Compound & Symmetry & Case & Theory & Remark & Calculated VBM–CBM gap [eV] & lab value \\
\hline
Ge$_4$SSe$_3$ & Pm & uniaxial strain ∥ [010]: -2% & PBE0 & - & 2.07 & GeS0.25Se0.75 (alloy, Pnma): band gap 1.27 eV (nanostructure, diffuse reflectance) \\
Mn2RuC6As6 & P-31m & - & PBEsol & not the ground state & 0.25 & - \\
TiRu$_2$Ga & Fm$\bar{3}$m & lattice parameters set to TiCo$_2$Ga values & AM05+SOC & - & 0.00 & - \\
Fr$_3$HBr$_2$ & P$\bar{3}$m1 & - & HSEsol & - & 3.43 & - \\